DFT results

According to DFT-PBEsol, trigonal BeCd5Se6 (P-3m1, #164) has a calculated electronic band gap of 0.00 eV.
According to hybrid DFT (HSE06), a 2D slab of SnGeO4 has a CBM depth below vacuum of 5.06 eV.
At the DFT (LDA) level, Cd4HgS5 (Imm2) (+2% biaxial strain in the (001) plane) shows a harmonic mean of the directional hole effective masses of 0.149 m0, an E(ε) − E(0) of 2.898 meV/atom and an average of the two in-plane principal stresses (tension taken as positive) of 0.940 GPa.
According to DFT-PBE, hexagonal AlV2Nb2B3 (P6_3/mmc, #194) has a highest spin magnetic moment among all atomic sites of 0.000 Bohr magnetons.
At the DFT-PBEsol level, rock-salt LaAs shows a B0 of 71 GPa. Experimentally, it has a bulk modulus of 92 GPa.
At the DFT-PBE level, NiAs-type CuSn (+2.25% [0001] uniaxial strain, lateral dimensions fixed) shows a ⟨dNN⟩ of 2.671 angstrom, a minimum distance from Sn to its nearest neighbors of 2.750 angstrom and a maximum first-shell bond length around tin of 2.750 angstrom.
At the DFT-PBE level, CsCl-type HgLa (Pm-3m, #221) shows an electronic density of states near the Fermi level (within about 0.2 eV) of 1.466 states/eV per atom, an average vF of 3.142 10⁵ m/s, an isotropic shear modulus μ (Hill approximation) of 15.76 GPa, a VRH Young's modulus of 42.79 GPa, an elastic modulus C11 of 61.00 GPa and an elastic modulus C12 of 44.76 GPa.
At the DFT-PBEsol level, tetragonal SnBaO2S (P4/mmm, #123) shows a ΔHf of -1.69 eV atom⁻¹.
At the rev-vdW-DF2 level, rhombohedral GeSb2SeTe3 (R3m, #160) (ε_biax = -0.8% in the (0001) plane) (remark: doubtful) shows an electronic density of states near the Fermi level (within about 0.2 eV) of 0.242 states/eV per atom.
At the MACE-MPA-0 (machine-learned potential) level, tetragonal MoTaN2 (P4/mmm, #123) shows an average volume per atom of 10.7 Å3/atom.
At the r²SCAN+rVV10 level, rhombohedral In4PAsSb2 (R3m, #160) (remark: doubtful) shows an electronic density of states near the Fermi level (within about 0.2 eV) of 0.024 states/eV per atom.
At the rev-vdW-DF2 level, rhombohedral MoSTe (R3m, #160) (ε_biax = +2.4% in the (0001) plane) (remark: without LO-TO splitting) shows a highest optical phonon frequency at Γ of 387 cm⁻¹.
At the DFT-PBEsol level, monoclinic Ga4InAlP4As2 (Cm, #8) (ε_biax = -1% in the (100) plane) shows a maximum first-shell bond length around aluminum of 2.436 angstrom and a strain component in the direction normal to (100) of 0.513 %.
According to DFT-PBE, trigonal Zr4BNS2 (P-3m1, #164) (remark: doubtful: it includes the strain energy of another functional's geometry) has a ΔHf of -1.49 eV atom⁻¹.
According to PBE0@PBE, orthorhombic MoWO6 (Imma, #74) (ε_biax = -0.5% in the (100) plane) has a calculated Eg^dir of 2.396 eV.
At the PET-OMAD-S (machine-learned potential) level, trigonal GeSi3C3Sn (P3m1, #156) (ε_biax = +3% in the (0001) plane) shows an average volume per atom of 14.5 Å3/atom.
According to revPBE, KLaHfTiO6 (F-43m) (at 4 GPa) has a calculated electronic band gap of 2.51 eV.
According to DFT-PBEsol, InGaAl4N6 (Cm) (-1.5% uniaxial strain along [010]) (remark: doubtful) has a harmonic mean of the directional hole effective masses of 0.818 m0.
At the EAM (force field) level, tetragonal CuNi4Co3 (P4mm, #99) shows an elastic modulus C44 of 110.0 GPa.
According to TPSS, Ba2ZrTiO6 (Fm-3m) has a conduction-band effective mass of 0.62 m0.
According to DFT-PBE, orthorhombic MnCs2S2 (Ibam, #72) (remark: not the ground state) has a highest spin magnetic moment among all atomic sites of 4.075 Bohr magnetons.
At the rev-vdW-DF2 level, monoclinic Sn3GeS4 (Cm, #8) shows a calculated Eg^dir of 0.991 eV. Measurements on Ge0.25Sn0.75S (Pnma) find a smallest direct gap of 1.31 eV (nanostructure, diffuse reflectance).
At the MS2 level, tetragonal ZrPbO3 (P4mm, #99) shows a harmonic mean of the directional hole effective masses of 0.558 m0.
At the HSE06@PBE level, tetragonal ZnNaP (P4/nmm, #129) (uniaxial strain ε = -1.5% along [001]) shows a calculated Eg^dir of 1.640 eV.